Calculated properties

[hybrid DFT (HSE06)] BaReF₆ in R3̄m: energy of formation = -3.01 eV/atom
[DFT (r2SCAN)] WCr₄Al in F4̄3m, Co-for-Cr substitution, 1 in 16: lattice constant a = 6.709 Å, mean distance from the doped site to its 6 nearest neighbours = 2.391 Å, change in volume per atom = -0.490 %
[DFT (r2SCAN)] 2H-AlP: volume = 20.5 Å³/atom
[DFT (r2SCAN)] La₄SnSb₂ in I4̄2d, neutral Sb vacancy defect, 28-atom cell: density of states within about 0.4 eV of the Fermi level = 0.969 states/eV per atom
[EAM (force field)] Ag₄Al₅ in I4/mmm: lowest optical phonon at the zone centre (negative if imaginary) = 87.07 cm⁻¹
[SOGGA] Ba₃Au₄Cu₂ in C2/m (remark: doubtful: it includes the strain energy of another functional's geometry): energy of formation = -0.41 eV/atom
[PET-OMAD-S (machine-learned potential)] Ru₅Pt in P6̄m2, (112̄0) facet, 5.4 Å film: surface energy = 3.35 J/m2
[evGW0@r2SCAN] MgZn₂O₃ in P2₁/m, Cd-for-Zn substitution (site 2 of 2), 1 in 8: computed widest gap near the Fermi level = 3.755 eV, computed gap between filled and empty levels = 3.755 eV; vs lab value: MgZn2O3 (alloy, P63mc): band gap 3.99 eV (film, optical transmission)
[DFT (r2SCAN)] SnGe₂Si₃N₈ in Pm, neutral N vacancy defect (site 6 of 8), 28-atom cell, from the pure elements: defect formation energy = 3.42 eV
[SOGGA] Li₂BaSiTe₄ in I4̄2m, (100) facet, 11.2 Å film: ionization energy = 5.36 eV
[DFT-PBEsol] Hf3Zr2Ti2N7 in C2/m: bulk modulus = 276 GPa
[DFT-PBEsol] Fe8Al2Si in C2/m, (100) surface, 15.0 Å film: computed band gap = 0.00 eV
[optB86b-vdW] MnSn in P6/mmm, (101̄1) facet, 10.6 Å film: net moment = 1.31 μB/atom
[r2SCAN+rVV10] Li₂PbSnS₂Se₂ in C2, neutral H interstitial defect, 32-atom cell: computed widest gap near the Fermi level = 1.587 eV, computed gap between filled and empty levels = 0.000 eV
[BEEF-vdW] Au3Ag2 in P4/m, (110) surface, 18.0 Å film (remark: doubtful: it includes the strain energy of another functional's geometry): surface energy = 0.92 J/m2
[HISS] IrCo₃Ni₂ in P3m1, (112̄0) facet, 7.7 Å film (remark: doubtful: the run may have ended in a false, metastable or unconverged electronic or spin state): net moment = 1.37 μB/atom